Calculated properties

Formula, Space group, Case, expt., Method, Remark, Calculated smallest valence-to-conduction band gap at the same k-point [eV]
Sr3AlNbO7, I4mm, -, -, DFT-PBEsol, doubtful: the gap is so narrow that the bands may be crossed or inverted, 0.622
alpha-cristobalite silica, -, -, "SiO2 (P42/mnm): optical gap 8.75 eV (single crystal, 290 K, optical absorption threshold)", WC, -, 6.095
Cu2InAlTe4, I-4, -, -, DFT (LDA), -, 0.434
CdSnGa4O8, F-43m, -, -, HSE06@PBE, -, 2.310
MgCd4ZnS6, P3m1, ε_biax = -2.4% in the (10-10) plane, -, HSE06@PBE, -, 2.323
ordered W0.5Mo0.5S2, P-6m2, under 1.5 GPa, "W0.5Mo0.5S2 (alloy, P63/mmc) at ambient pressure: smallest direct gap 1.92 eV (80 K, reflectance)", r2SCAN+D3(BJ), -, 1.687
SrSnZr2O6, P4/mmm, -, -, r2SCAN0, -, 5.101
ordered CdS0.5Se0.5, R3m, -, -, DFT-PBE, -, 0.691
Ga6AlN7, C2/m, "(100) biaxial strain, ε_∥ = +1%, ε_⊥ = 0", -, HSE06@PBE, -, 1.909
alpha-lithium oxide, -, ε_biax = +2.4% in the (001) plane, -, PBE0@PBE, -, 7.200
2H-silicon carbide, -, -, "SiC (cubic, F-43m): smallest direct gap 6.0 eV (300 K)", PW91, -, 3.974
KYS2, R-3m, ε_biax = -3% in the (0001) plane, -, DFT (LDA), -, 2.619
magnesium hafnate, R3m, -, -, DFT-HSE06, -, 4.118
CdZn3S2Se2, R3m, "(11-20) biaxial strain, ε_∥ = +2.4%, ε_⊥ = 0", -, DFT-HSE06, -, 2.094
cubic barium titanate, -, "(001) biaxial strain, ε_∥ = -2.4%, ε_⊥ = 0", "unstrained BaTiO3 (Pm-3m): band gap 3.41 eV (thermal gap from high-temperature equilibrium conductivity (above 600 C), conductivity minimum vs PO2)", LDA+U, -, 2.336
MgCd3S2Se2, Amm2, ε_biax = +2.4% in the (010) plane, -, PBE+D3(BJ), -, 0.981
ordered CdSe0.4Te0.6, R3m, -, -, DFT-PBEsol, -, 0.185
Ba2BiTaO6, R-3, -, "Ba2BiTaO6 (R-3): band gap 3.2 eV (film, 40 nm, optical absorption)", HSE06@PBE, -, 3.788
cubic perovskite cesium calcium fluoride, Pm-3m, -, -, GW (G0W0@PBE), -, 10.55
YGaS3, R3c, under 0.5 GPa, -, MS2, -, 2.856
tetragonal zirconia, -, -, "ZrO2 (tetragonal, P42/nmc): smallest direct gap 5.87 eV (film, nanostructure, 5 nm layers in Al2O3 nanolaminate, Al2O3 absorption subtracted, optical transmission and reflection)", GW (G0W0@LDA), -, 5.854
ordered In0.5Ga0.5P, P3m1, "(0001) biaxial strain, ε_∥ = +1.6%, ε_⊥ = 0", "unstrained In0.5Ga0.5P (alloy, F-43m): band gap 1.9 eV (295 K)", GW (G0W0@LDA), -, 0.842
InGaAlN3, P3m1, under 6 GPa, -, SCAN, -, 1.199
ordered Ge0.75Si0.25, P-6m2, -2% uniaxial strain parallel to [0001], -, DFT-HSE06, "doubtful: the step to a band edge, which was taken from another method's bands, may not hold here", 0.700